Simulation summary

half-Heusler ScRhTe, biaxial ε∥ = +2.25%, (001) plane
functional: PET-MAD-S 1.6+D3(BJ) (machine-learned potential)
remark: without LO-TO splitting
highest Γ-point phonon frequency: 234 cm-1

Hg₅S₃Te₂ [I-4m2, No. 119]
functional: DFT (PBEsol)
C44: 19.49 GPa
Poisson's ratio νH in the Hill approximation: 0.374
isotropic aggregate VP: 3.002 km s⁻¹
vt (polycrystal): 1.345 km s⁻¹
ΘD (elastic): 147.4 K

HfTa₂NbC₄ [Pmmm, No. 47], keeping the VTa₂NbC₄ lattice
functional: HISS
calculated bandgap energy: 0.00 eV

CoC₂N₂S₂ [P-1, No. 2]
functional: HSE06 hybrid DFT
electron band mass: 1.67 m0

La₂NSeF [C2/m, No. 12]
functional: r2SCAN meta-GGA
remark: doubtful
directional harmonic mean hole mass ⟨1/mh*⟩⁻¹: 1.657 m0

Ir₂CuZn₄ [Cmmm, No. 65]
functional: DFT (PBEsol)
ΘD (elastic): 325.9 K

AgInSn [I4mm]
functional: PET-MAD-S 1.6 (machine-learned potential)
remark: without LO-TO splitting
highest Γ-point phonon frequency: 106 cm-1

Pb2ZnSeS2 [C2/c]
functional: MACE-MPA-0 (machine-learned potential)
cell volume per atom: 25.5 Å³ per atom

InTlBi₂ [I-42d, No. 122]
functional: HSE06 hybrid DFT
cell volume per atom: 39.6 Å³ per atom

K₂Li₂SeTe [P4mm, No. 99], +2.4% [110] uniaxial strain, lateral dimensions fixed
functional: DFT (PBEsol)
remark: without LO-TO splitting
highest Γ-point phonon frequency: 343 cm-1

RbLiCdSe2 [I-4m2]
functional: DFT (PBEsol)
electron band mass: 0.17 m0

ZrSi2-type HfSi₂, biaxial ε∥ = +1.5%, (010) plane
functional: DFT (PBEsol)
cell volume per atom: 16.1 Å³ per atom
measured: unstrained HfSi2 (Cmcm): volume 16.23 Å³/atom (diffraction)

La₂PtO₂ [I4/mmm, No. 139]
functional: AM05
formation energy: -2.45 eV/atom

CsInW₂O₈ [P-3m1, No. 164], biaxial ε∥ = -2%, (10-10) plane
functional: r2SCAN meta-GGA
total energy per atom referenced to zero strain: 2.676 meV atom⁻¹
mean in-plane stress (negative in compression): -1.075 GPa

PCl₃ [P6₃, No. 173]
functional: PBEsol+D3(BJ)
bulk elastic modulus: 9 GPa

Co2FeAl [Fm-3m], -1.5% uniaxial strain along [111]
functional: HSE06 hybrid DFT
cell volume per atom: 11.4 Å³ per atom